CdI2-type ZrSe₂, under 0.5 GPa / HSE06+D3(BJ) / calculated smallest direct gap 1.526 eV / shear modulus (Hill average) 34.36 GPa / Young's modulus (Hill average) 82.82 GPa / elastic constant C11 130.8 GPa / elastic constant C12 26.01 GPa / elastic constant C13 14.85 GPa [experimental value: ZrSe2 (P-3m1) at ambient pressure: smallest direct gap = 1.61 eV]
AgLaPbS₂Se in Cmcm / HSE06 hybrid DFT / calculated smallest direct gap 2.472 eV
Pd₅Pt₂Fe₂Mn in P4mm, (001) biaxial strain, ε = -1.6% / GGA-PBEsol / strain normal to the (001) plane 1.953 %
TiPtO4 in C2/m / SCAN+rVV10 (remark: doubtful) / electron effective mass 2.27 m_e
Li₅NBr₂ in Immm, +3% biaxial strain parallel to (001), zero out-of-plane strain / MACE-MPA-0 (machine-learned potential) / energy relative to the unstrained cell 6.710 meV/atom / mean in-plane stress, positive in tension 1.935 GPa
FeVAs₂ in Pmc2₁ / HSE06 hybrid DFT / volume 15 Å³/atom
Al₄GaBP₆ in P3m1, using the GaAl₄BAs₆ cell parameters / HSEsol / calculated band gap 1.4 eV
BiSbSi2O7 in C2 / HSE06 hybrid DFT / formation energy -2.1 eV/atom
BiInNi₂ in P4mm / HSE06 hybrid DFT (remark: without LO-TO splitting) / highest zone-center phonon 199 cm-1
Al₆N₃P₂As in Pmm2 / r2SCAN meta-GGA / formation energy -0.5 eV/atom
Cu₃Cd₅ in I4mm / r2SCAN meta-GGA / density of states within about 0.2 eV of the Fermi level 0.233 states/eV per atom
Cu₂AgS₂O₁₀ in C2/m, under 2.5 GPa / GGA-PBEsol (remark: doubtful: a label or description may not fit the structure that was computed) / volume 11 Å³/atom
Al₂PtRhFe₂Ti₂ in P-4m2 / PBEsol+DMFT / calculated band gap 0.0 eV
orthorhombic Mo₂C, (100) biaxial strain, ε = +0.5% / PBEsol+DMFT / calculated band gap 0.0 eV [experimental value: unstrained Mo2C (alpha-Mo2C, orthorhombic, Pbcn): band gap = 0 eV (a metal, no gap)]
Pt₆Pd in R-3m / r2SCAN meta-GGA / density of states within about 0.2 eV of the Fermi level 0.888 states/eV per atom
Pd₃Te₈ in R-3, under 2 GPa / SCAN / calculated band gap 0.0 eV
CrNi4 in I4/m / MEAM (force field) / elastic constant C44 117.5 GPa / Poisson's ratio (Hill average) 0.314 / longitudinal speed of sound in a polycrystal 5.837 km/s / transverse speed of sound in a polycrystal 3.041 km/s / elastic Debye temperature 454.4 K
ZrTeSe₄ in C2/m, (100) biaxial strain, ε = -3% / r2SCAN+D3(BJ) / hole mass (harmonic mean over directions) 0.190 m_e / energy relative to the unstrained cell 19.60 meV/atom / mean in-plane stress, positive in tension -4.040 GPa
Ga₂GeN in P6₃/mmc, under 3 GPa / LDA (VWN) / density of states within about 0.2 eV of the Fermi level 0.349 states/eV per atom
AlY₆N₇ in I4/mmm, using the Sc₆AlN₇ cell parameters / r2SCAN meta-GGA / density of states within about 0.4 eV of the Fermi level 0.089 states/eV per atom
fluorite-type In₂Au, (110) biaxial strain, ε = +3% / GGA-PBEsol / volume 24 Å³/atom [experimental value: unstrained In2Au (Fm-3m): volume = 22.91 Å³/atom (diffraction)]
TiNb3Ga4 in Pmm2 / vdW-DF3-opt1 / formation energy -0.4 eV/atom
AgCNSe in Pnnm, +1.2% biaxial strain in the (010) plane / GGA-PBEsol / hole mass (harmonic mean over directions) 0.590 m_e / energy relative to the unstrained cell 0.488 meV/atom / mean in-plane stress, positive in tension 0.396 GPa
Al₅W in R32, +2% biaxial strain parallel to (10-10), zero out-of-plane strain / PET-OMAD-S (machine-learned potential) / energy relative to the unstrained cell 13.77 meV/atom / mean in-plane stress, positive in tension 6.441 GPa